Simulation summary

B1 MgSe, pressure: 1.5 GPa | DFT (PBEsol) | Voigt–Reuss–Hill shear modulus: 47.15 GPa | Young's modulus (Voigt–Reuss–Hill average): 115.8 GPa | elastic tensor component C11: 140.9 GPa | elastic tensor component C12: 36.30 GPa | elastic tensor component C44: 44.00 GPa
wurtzite BP, pressure: 16 GPa | DFT (PBEsol) | Voigt–Reuss–Hill shear modulus: 180.1 GPa | Young's modulus (Voigt–Reuss–Hill average): 427.6 GPa | elastic tensor component C11: 499.9 GPa | elastic tensor component C12: 109.6 GPa | elastic tensor component C13: 65.26 GPa [expt.: BP (F-43m) at ambient pressure: shear modulus = 136 GPa, Young's modulus = 324 GPa]
Sr2Si [Pnma] | DFT (PBEsol) | Voigt–Reuss–Hill shear modulus: 18.36 GPa | Young's modulus (Voigt–Reuss–Hill average): 45.95 GPa | Poisson's ratio from the Hill-averaged bulk and shear moduli: 0.251 | longitudinal wave velocity of the polycrystalline aggregate: 3.970 km s⁻¹ | shear sound speed (polycrystalline): 2.289 km s⁻¹
InSb | PET-OMAD-S (machine-learned potential) | Voigt–Reuss–Hill shear modulus: 23.43 GPa | Young's modulus (Voigt–Reuss–Hill average): 60.56 GPa | elastic tensor component C11: 69.50 GPa | elastic tensor component C12: 38.18 GPa | elastic tensor component C44: 30.70 GPa | Poisson's ratio from the Hill-averaged bulk and shear moduli: 0.292 [expt.: shear modulus = 22.1 GPa (isotropic average of measured elastic constants), Young's modulus = 61.9 GPa (zincblende, isotropic polycrystal average), C11 = 67.2 GPa (single crystal, 298 K, adiabatic), C12 = 36.45 GPa (zincblende), C44 = 30.71 GPa (single crystal, 300 K), Poisson's ratio = 0.298 (isotropic average of measured elastic constants)]
GaAl2N3 [P3m1], -3% biaxial strain in the (0001) plane | DFT (PBEsol) | Voigt–Reuss–Hill shear modulus: 113.6 GPa | Young's modulus (Voigt–Reuss–Hill average): 294.1 GPa | elastic tensor component C11: 444.4 GPa | elastic tensor component C12: 167.9 GPa | elastic tensor component C13: 108.0 GPa
VZr2B6 [R-3m] | PET-OMAD-S (machine-learned potential) | Voigt–Reuss–Hill shear modulus: 205.2 GPa | Young's modulus (Voigt–Reuss–Hill average): 479.8 GPa | highest Gamma-point phonon wavenumber of the calculated cell: 833.0 cm⁻¹ | ZrB2–VB2 mixing energy (P6/mmm endmembers as reference): 66.01 meV per atom | Poisson's ratio from the Hill-averaged bulk and shear moduli: 0.169 | longitudinal wave velocity of the polycrystalline aggregate: 9.352 km s⁻¹
MoAlC2 [P-6m2] | PET-OMat-S (machine-learned potential) | Voigt–Reuss–Hill shear modulus: 74.97 GPa | Young's modulus (Voigt–Reuss–Hill average): 200.8 GPa | Poisson's ratio from the Hill-averaged bulk and shear moduli: 0.339 | longitudinal wave velocity of the polycrystalline aggregate: 7.669 km s⁻¹ | shear sound speed (polycrystalline): 3.783 km s⁻¹ | elastic-constant Debye temperature T_D: 557.8 K
Cd2TeS [P-4m2] | DFT (PBEsol) | Voigt–Reuss–Hill shear modulus: 14.89 GPa | Young's modulus (Voigt–Reuss–Hill average): 40.65 GPa | highest Gamma-point phonon wavenumber of the calculated cell: 252.5 cm⁻¹ | CdTe–CdS mixing energy (F-43m endmembers as reference): 37.28 meV per atom | Poisson's ratio from the Hill-averaged bulk and shear moduli: 0.365 | longitudinal wave velocity of the polycrystalline aggregate: 3.578 km s⁻¹
Zn2HgS3 [I-4m2] | PET-OMat-S (machine-learned potential) | Voigt–Reuss–Hill shear modulus: 26.21 GPa | Young's modulus (Voigt–Reuss–Hill average): 68.74 GPa | elastic tensor component C11: 101.1 GPa | elastic tensor component C12: 28.55 GPa | elastic tensor component C13: 50.80 GPa | elastic tensor component C33: 85.28 GPa
AuCu3-type Ga3Sc | PET-OMAD-S (machine-learned potential) | Voigt–Reuss–Hill shear modulus: 38.99 GPa | Young's modulus (Voigt–Reuss–Hill average): 100.2 GPa | elastic tensor component C11: 134.2 GPa | elastic tensor component C12: 49.59 GPa | elastic tensor component C44: 36.92 GPa | Poisson's ratio from the Hill-averaged bulk and shear moduli: 0.285
chalcopyrite Ga2PAs [I-42d] | PET-OMAD-S (machine-learned potential) | Voigt–Reuss–Hill shear modulus: 41.32 GPa | Young's modulus (Voigt–Reuss–Hill average): 103.8 GPa | elastic tensor component C11: 107.4 GPa | elastic tensor component C12: 52.42 GPa | elastic tensor component C13: 52.74 GPa | elastic tensor component C33: 107.8 GPa
AlCuIr [F-43m] | PET-OMAD-S (machine-learned potential) | Voigt–Reuss–Hill shear modulus: 14.25 GPa | Young's modulus (Voigt–Reuss–Hill average): 41.60 GPa | elastic tensor component C11: 184.6 GPa | elastic tensor component C12: 163.5 GPa | elastic tensor component C44: 17.45 GPa | Poisson's ratio from the Hill-averaged bulk and shear moduli: 0.459
w-BN [P63mc] | rev-vdW-DF2 | Voigt–Reuss–Hill shear modulus: 384.2 GPa | Young's modulus (Voigt–Reuss–Hill average): 859.0 GPa | elastic tensor component C11: 931.0 GPa | elastic tensor component C12: 131.9 GPa | elastic tensor component C13: 56.52 GPa [expt.: BN (cubic, F-43m): shear modulus = 409 GPa (isotropic average); BN (hexagonal, P63/mmc): Young's modulus = 33.78 GPa (ceramic, 298 K, hot-pressed, perpendicular to pressing)]
zinc-blende ZnS [F-43m], (001) plane strained biaxially by -3% | DFT (PBEsol) | Voigt–Reuss–Hill shear modulus: 33.58 GPa | Young's modulus (Voigt–Reuss–Hill average): 89.50 GPa | strain energy E_s: 11.81 meV per atom | Poisson's ratio from the Hill-averaged bulk and shear moduli: 0.333 | longitudinal wave velocity of the polycrystalline aggregate: 5.558 km s⁻¹ [expt.: unstrained ZnS (F-43m): Young's modulus = 87.6 GPa; unstrained ZnS (sphalerite, F-43m): shear modulus = 32.3 GPa, Poisson's ratio = 0.31, longitudinal speed of sound = 5.38 km/s (isotropic polycrystalline average)]
Pd2SrSi2 [I4/mmm] | PET-OMAD-S (machine-learned potential) | Voigt–Reuss–Hill shear modulus: 44.62 GPa | Young's modulus (Voigt–Reuss–Hill average): 115.8 GPa | elastic tensor component C11: 153.2 GPa | elastic tensor component C12: 54.32 GPa | elastic tensor component C13: 75.42 GPa | elastic tensor component C33: 141.9 GPa
3R-CuYO2 | PET-OMAD-S (machine-learned potential) | Voigt–Reuss–Hill shear modulus: 54.25 GPa | Young's modulus (Voigt–Reuss–Hill average): 142.0 GPa | elastic tensor component C11: 195.4 GPa | elastic tensor component C12: 56.85 GPa | elastic tensor component C13: 89.05 GPa | elastic tensor component C33: 285.3 GPa
half-Heusler InLiGe [F-43m] | PET-OMAD-S (machine-learned potential) | Voigt–Reuss–Hill shear modulus: 30.79 GPa | Young's modulus (Voigt–Reuss–Hill average): 75.46 GPa | elastic tensor component C11: 79.92 GPa | elastic tensor component C12: 28.71 GPa | elastic tensor component C44: 34.83 GPa | Poisson's ratio from the Hill-averaged bulk and shear moduli: 0.225
hexagonal La2O2S [P-3m1] | DFT (PBEsol) | Voigt–Reuss–Hill shear modulus: 53.44 GPa | Young's modulus (Voigt–Reuss–Hill average): 137.6 GPa | elastic tensor component C11: 174.7 GPa | elastic tensor component C12: 81.82 GPa | elastic tensor component C13: 73.16 GPa
VTa2N3 [P-6m2] | PET-MAD-S 1.6 (machine-learned potential) | Voigt–Reuss–Hill shear modulus: 235.3 GPa | Young's modulus (Voigt–Reuss–Hill average): 558.9 GPa | elastic tensor component C11: 593.9 GPa | elastic tensor component C12: 154.2 GPa | elastic tensor component C13: 107.3 GPa | elastic tensor component C33: 769.9 GPa
smithsonite (ZnCO3), pressure: 5 GPa | DFT (PBEsol) | Voigt–Reuss–Hill shear modulus: 62.11 GPa | Young's modulus (Voigt–Reuss–Hill average): 164.5 GPa | elastic tensor component C11: 297.7 GPa | elastic tensor component C12: 137.3 GPa | elastic tensor component C13: 104.9 GPa
Rb2CsCl3 [P-3m1] | PET-OMAD-S (machine-learned potential) | Voigt–Reuss–Hill shear modulus: 10.37 GPa | Young's modulus (Voigt–Reuss–Hill average): 26.31 GPa | highest Gamma-point phonon wavenumber of the calculated cell: 125.9 cm⁻¹ | CsCl–RbCl mixing energy (Pm-3m endmembers as reference): 6.587 meV per atom | Poisson's ratio from the Hill-averaged bulk and shear moduli: 0.268 | longitudinal wave velocity of the polycrystalline aggregate: 2.986 km s⁻¹
ordered Sn0.5Ge0.25Si0.25 [P-4m2], uniaxial strain ε = +1% along [001] | DFT (PBEsol) | Voigt–Reuss–Hill shear modulus: 32.82 GPa | Young's modulus (Voigt–Reuss–Hill average): 82.21 GPa | elastic tensor component C11: 103.7 GPa | elastic tensor component C12: 24.51 GPa | elastic tensor component C13: 38.39 GPa | elastic tensor component C33: 88.34 GPa
wurtzite SiC, (0001) plane strained biaxially by +2% | DFT (PBEsol) | Voigt–Reuss–Hill shear modulus: 177.5 GPa | Young's modulus (Voigt–Reuss–Hill average): 407.4 GPa | elastic tensor component C11: 449.5 GPa | elastic tensor component C12: 76.92 GPa | elastic tensor component C13: 43.94 GPa [expt.: unstrained SiC (6H, 15R and 3C mixture): Young's modulus = 452 GPa (ceramic, hot-pressed, mixed polytypes); unstrained SiC (phase not stated): shear modulus = 169 GPa (296 K, listed among synthetic fibers)]
NbTiC2 [I41/amd] | PET-OMAD-S (machine-learned potential) | Voigt–Reuss–Hill shear modulus: 155.2 GPa | Young's modulus (Voigt–Reuss–Hill average): 387.1 GPa | elastic tensor component C11: 548.5 GPa | elastic tensor component C12: 109.0 GPa | elastic tensor component C13: 111.3 GPa | elastic tensor component C33: 534.1 GPa
NbTiN [P3m1] | PET-OMat-S (machine-learned potential) | Voigt–Reuss–Hill shear modulus: 83.26 GPa | Young's modulus (Voigt–Reuss–Hill average): 219.9 GPa | elastic tensor component C11: 371.1 GPa | elastic tensor component C12: 120.2 GPa | elastic tensor component C13: 123.5 GPa | elastic tensor component C33: 361.1 GPa
B19 IrMo [Pmma] | PET-OMAD-S (machine-learned potential) | Voigt–Reuss–Hill shear modulus: 159.7 GPa | Young's modulus (Voigt–Reuss–Hill average): 408.2 GPa | Poisson's ratio from the Hill-averaged bulk and shear moduli: 0.278 | longitudinal wave velocity of the polycrystalline aggregate: 5.615 km s⁻¹ | shear sound speed (polycrystalline): 3.114 km s⁻¹ | elastic-constant Debye temperature T_D: 423.3 K
TlBiS2 [R-3m] | PET-OMAD-S (machine-learned potential) | Voigt–Reuss–Hill shear modulus: 21.75 GPa | Young's modulus (Voigt–Reuss–Hill average): 55.83 GPa | elastic tensor component C11: 77.81 GPa | elastic tensor component C12: 23.84 GPa | elastic tensor component C13: 31.88 GPa | elastic tensor component C33: 57.87 GPa
ZnSrAsF [P4/nmm] | PET-OMAD-S (machine-learned potential) | Voigt–Reuss–Hill shear modulus: 31.16 GPa | Young's modulus (Voigt–Reuss–Hill average): 78.98 GPa | elastic tensor component C11: 123.5 GPa | elastic tensor component C12: 25.77 GPa | elastic tensor component C13: 36.96 GPa | elastic tensor component C33: 73.37 GPa
B2 NiGa [Pm-3m] | PET-OMAD-S (machine-learned potential) | Voigt–Reuss–Hill shear modulus: 28.45 GPa | Young's modulus (Voigt–Reuss–Hill average): 80.35 GPa | elastic tensor component C11: 155.9 GPa | elastic tensor component C12: 151.1 GPa | elastic tensor component C44: 83.48 GPa | Poisson's ratio from the Hill-averaged bulk and shear moduli: 0.412
Nb2TaWC4 [P4/mmm] | MACE-MPA-0 (machine-learned potential) | Voigt–Reuss–Hill shear modulus: 176.6 GPa | Young's modulus (Voigt–Reuss–Hill average): 456.9 GPa | elastic tensor component C11: 701.7 GPa | elastic tensor component C12: 209.6 GPa | elastic tensor component C13: 202.1 GPa | elastic tensor component C33: 689.4 GPa
K4I3Br [Pm-3m] | DFT (PBEsol) | Voigt–Reuss–Hill shear modulus: 6.47 GPa | Young's modulus (Voigt–Reuss–Hill average): 16.61 GPa | highest Gamma-point phonon wavenumber of the calculated cell: 119.2 cm⁻¹ | KI–KBr mixing energy (Fm-3m endmembers as reference): 12.10 meV per atom | Poisson's ratio from the Hill-averaged bulk and shear moduli: 0.283 | longitudinal wave velocity of the polycrystalline aggregate: 2.630 km s⁻¹
rock-salt MgS [Fm-3m] | DFT (PBEsol) | Voigt–Reuss–Hill shear modulus: 55.21 GPa | Young's modulus (Voigt–Reuss–Hill average): 134.3 GPa | elastic tensor component C11: 154.4 GPa | elastic tensor component C12: 41.40 GPa | elastic tensor component C44: 54.35 GPa | highest Gamma-point phonon wavenumber of the calculated cell: 306.7 cm⁻¹